First-principles data

r2SCAN+D3(BJ) gives the neutral Sc_{i} defect in Sc3Se in Pnma (calculated in a cell of 32 atoms) a density of states within about 0.4 eV of the Fermi energy of 0.892 states/eV per atom.

HSE predicts that CoAl6Si2 in P-62m has a single-crystal elastic constant C33 of 200.5 GPa, a single-crystal elastic constant C44 of 68.61 GPa and a Hill-averaged Poisson ratio of 0.212.

GGA-PBEsol predicts that the N_{C} defect in Fe3C in R-3c (sublattice concentration 1/8) has a unit-cell edge length a of 4.561 Å, a length of lattice vector c of 12.79 Å, an average distance from the dopant site to its 6 nearest neighbors of 1.870 Å and a volumetric strain based on volume per atom of -0.073 %.

HSE gives the neutral V_{B} defect (next to 6 Ir) in Pu2Ir3Rh3B4 in P6/mmm (calculated in a cell of 24 atoms) a density of states within about 0.4 eV of the Fermi energy of 0.283 states/eV per atom, a spin polarization near the Fermi level of 39.49 %, a total spin moment per cell of 21.7 μ_B and a highest spin magnetic moment among all atomic sites of 4.983 μ_B.

GGA-PBEsol gives the neutral V_{Se} defect (next to 1 Be) in MgBeSe2 in Cm (48-atom supercell, referenced to the pure elements) a defect formation energy of 3.58 eV.

HSEsol predicts that the Pd_{Ag} defect in NiAgCu2In2 in P3m1 (sublattice concentration 1/6) has a density of states within about 0.4 eV of the Fermi energy of 0.248 states/eV per atom.

r2SCAN+rVV10 predicts that the (1 1 0) face of Sc6Se5 in C2/m (slab thickness = 10.8 Å) has a density of states within about 0.2 eV of the Fermi energy of 0.697 states/eV per atom.

GGA-PBEsol gives HgSnBi2 in R-3m a bulk modulus B_0 of 55 GPa.

HSE predicts that the (0 1 0) face of PdNiAu2Sn6 in P21/c (slab thickness = 6.4 Å) has a density of states within about 0.2 eV of the Fermi energy of 0.295 states/eV per atom.

PBEsol+SOC gives the (1 0 0) face of H2V2O5 in C2/m (slab thickness = 6.0 Å) an electron work function of 4.91 eV.

Experiment gives PbSe (Fm-3m) a volume of 28.67 Å³/atom (298 K, diffraction). DFT-LDA gives PbSe in C2/m a volume per atom of 28.9 Å^3/atom.

HSE gives RePtFe2 in C2/m (remark: not the ground state; doubtful: it includes the strain energy of another functional's geometry) a formation energy of 0.24 eV atom⁻¹.

GGA-PBEsol predicts that the (111) surface of vacancy-ordered double perovskite Cs2HfBr6 in Fm-3m (18.7 Å film) has a calculated E_g^dir of 3.265 eV.

r²SCAN gives the neutral V_{Na} defect in NaBa3SbO6 in R-3c (calculated in a cell of 44 atoms) a total spin moment per cell of 1 μ_B and a highest spin magnetic moment among all atomic sites of 0.080 μ_B.

GGA-PBEsol gives Na2ScSbSe2S2 in P2/m (remark: doubtful) a m_e* of 0.70 m0.

HSE predicts that the neutral V_{Ag} defect in chalcopyrite AgAlS2 (40-atom supercell, referenced to the pure elements) (remark: doubtful: it includes the strain energy of another functional's geometry) has a defect formation energy of 1.96 eV.

HSE predicts that MgZn3Mo4O16 in C2 has a calculated bandgap of 3.80 eV.

PET-MAD-S 1.6 (machine-learned potential) predicts that the neutral V_{Ba} defect (next to 3 Pd) in Ba8Pd3Cu in R-3m (24-atom supercell, referenced to the pure elements) has a defect formation energy of 2.17 eV.

HISS gives a (100) slab of YIr2P2 (thickness: approx. 8 Å, indexing: ordered cell, substitution: Pt for outermost Ir) an electron work function of 4.49 eV.

GGA-PBEsol predicts that the neutral Mg_{i} defect in Mg2Sc2Cu in I4/mmm (25-atom supercell, referenced to the pure elements) has a defect formation energy of 2.03 eV.

r2SCAN+rVV10 predicts that the Na_{Nb} defect (8-fold site) in gamma-Nb5Si3 (sublattice concentration 1/20) has a density of states within about 0.4 eV of the Fermi energy of 0.641 states/eV per atom.

GGA-PBEsol gives the neutral Ni_{Sn} defect in FeNiSnO4 in Imma (calculated in a cell of 28 atoms) (remark: doubtful: the run may have ended in a false, metastable or unconverged electronic or spin state) a total spin moment per cell of 12.04 μ_B.

GGA-PBEsol predicts that Hf substituting for Nb (next to 7 Mo and 1 Nb) in Nb9Mo7 in Pm-3m (1 in 18) has an energy of substitution of 0.28 eV.

BEEF-vdW gives the Cl_{Se} defect (site 1 of 2) in 4H(b)-TaSe2 (sublattice concentration 1/24) a density of states within about 0.4 eV of the Fermi energy of 0.577 states/eV per atom.